Computed values

## monoclinic sodium lithium zinc oxide NaLiZnO2 [C2/m, no. 12], Co_Li center, site fraction 1/6
HSE06 results
remark: doubtful
calculated largest gap near EF: 0.847 eV

## Cs2Rb3CuSb2 [R3m]
r2SCAN results
calculated energy gap: 1.32 eV

## HfS2Cl2 [C2/m], sheet, 1 layer
vdW-DF3-opt2 results
remark: doubtful: it includes the strain energy of another functional's geometry
enthalpy of formation: -1.53 eV atom⁻¹

## orthorhombic YSi (yttrium monosilicide) [Cmcm, no. 63]
LDA results
cell volume per atom: 20.5 Å^3/atom

## tetragonal Cu2HgI4 (copper(I) tetraiodomercurate(II)) [P-42m, no. 111], Ga_Hg center, site fraction 1/4
r2SCAN results
substitutional energy: 0.24 eV

## Pt-Ag compound PtAg2, film, in (10-11) orientation,, ~11 Å thick ({511} of the parent cubic lattice), outermost Ag replaced by Cu
r2SCAN results
DOS within ~0.2 eV of EF: 0.373 states/eV per atom

## YbAgBi [P63mc], (10-10) surface, 8.3 Å film
r2SCAN results
remark: doubtful: the average over energy may be far from the value at the Fermi level itself, and can even change the other way
DOS within ~0.2 eV of EF: 3.849 states/eV per atom

## rhombohedral nickel germanide Ni3Ge2 [R-3m, no. 166], (0001) facet, t_film = 12.2 Å
HISS results
calculated energy gap: 0.00 eV

## tin platinum oxide SnPtO4, 2D slab
mBEEF results
ionization potential: 7.82 eV

## cubic Mg-Mn-Au compound MgMnAu2 [Fm-3m, no. 225], (110) facet, t_film = 4.5 Å
PBEsol results
DOS within ~0.2 eV of EF: 0.614 states/eV per atom
spin polarization near the Fermi level: -45.25 %

## Sc3RuPt2 [P4/mmm], (110) surface, 9.3 Å film
PBEsol results
E_surf: 1.69 J/m²

## tetragonal La-Rh-Au-Ga compound La2Rh3AuGa4 [P-4m2, no. 115], Va_Ga× center (site 1 of 3), 30 atoms per supercell
WC results
DOS within ~0.4 eV of EF: 0.650 states/eV per atom

## trigonal hafnium titanium tin sulfide Hf2TiSnS8 [P3m1, no. 156], Sn_Hf× center (site 2 of 2), 36 atoms per supercell
PBEsol results
calculated largest gap near EF: 0.285 eV
calculated energy separation between the highest filled and lowest empty states: 0.285 eV

## tetragonal Ca-Mg-In compound Ca3MgIn12 [P4/mmm, no. 123], Ca_i× center, 32 atoms per supercell
r2SCAN results
maximum change in position of a host atom: 3.809 Å

## ZrPtSi2 [Cmcm], (001) surface, 7.8 Å film
PBEsol results
DOS within ~0.2 eV of EF: 0.535 states/eV per atom

## Sn3GeSe4S4 [P1]
SevenNet-l3i5+D3(BJ) (machine-learned potential) results
cell volume per atom: 27.1 Å^3/atom

## trigonal Pb5Ge3O11 (lead germanate) [P3, no. 143], Bi_Pb center (site 7 of 9), site fraction 1/15
LDA results
remark: doubtful
substitutional energy: 1.35 eV

## Hf5Ti3C2N4 [P1]
r2SCAN results
cell volume per atom: 12.6 Å^3/atom

## V11Cr [Cmmm]
HSE06 results
remark: doubtful: it includes the strain energy of another functional's geometry
enthalpy of formation: 0.08 eV atom⁻¹

## perovskite cesium calcium hydride [Pm-3m, no. 221], Va_H× center, 40-atom supercell, elemental reference states
rVV10 results
remark: doubtful: it includes the strain energy of another functional's geometry
defect formation energy: 1.39 eV

## monoclinic Sr-Au-Al compound Sr3Au4Al2 [C2/m, no. 12], (010) facet, t_film = 9.1 Å
r2SCAN results
calculated energy gap: 0.00 eV

## K4Li2AlGaP4 [I222]
PET-OMAD-S (machine-learned potential) results
polycrystalline shear wave velocity: 2.919 km s⁻¹
θD from elastic constants: 340.1 K

## orthorhombic Ca-Au-Zn compound Ca6AuZn5 [Cmmm, no. 65], (100) facet, t_film = 7.7 Å
r2SCAN results
DOS within ~0.2 eV of EF: 0.776 states/eV per atom

## tetragonal Nb-V-Cr-Co compound NbV3Cr2Co2 [I4mm, no. 107]
BEEF-vdW results
cell volume per atom: 12.9 Å^3/atom

## CaAuInGa [C2/m], (100) surface, 10.4 Å film
HSE06 results
remark: doubtful
DOS within ~0.2 eV of EF: 0.316 states/eV per atom

## Cs2CaCd2O4 [C2/m], Se substituting for O (6-fold site), 1 in 12
MS1 results
remark: doubtful: it includes the strain energy of another functional's geometry
substitutional energy: 1.43 eV

## orthorhombic Pd-Ni-Zn compound Pd3NiZn2 [Cmmm, no. 65]
HISS results
magnetization M: 0.17 Bohr magnetons per atom

## trigonal hafnium zirconium carbide HfZrC [P3m1, no. 156], Va_Hf× center, 27 atoms per supercell
HSE06 results
DOS within ~0.4 eV of EF: 0.500 states/eV per atom

## Sc3In3AlN7 [R3m], Y substituting for Sc (site 1 of 3), 1 in 9
r2SCAN+SOC results
substitutional energy: 0.84 eV

## orthorhombic ordered InP0.2As0.4Sb0.4 [Imm2, no. 44], (100) facet, t_film = 6.6 Å
HSE06 results
calculated direct gap Eg,dir: 1.089 eV

## InGaS3 [P61], Mo substituting for Ga, 1 in 6
HSE06 results
remark: doubtful
calculated largest gap near EF: 0.972 eV
expt.: undoped InGaS3 (P61): band gap = 2.73 eV (imaging spectroscopic ellipsometry)

## trigonal La-Pd-Sn compound La2Pd6Sn [P-3m1, no. 164], (10-11) facet, t_film = 15.4 Å
PBEsol results
DOS within ~0.2 eV of EF: 0.532 states/eV per atom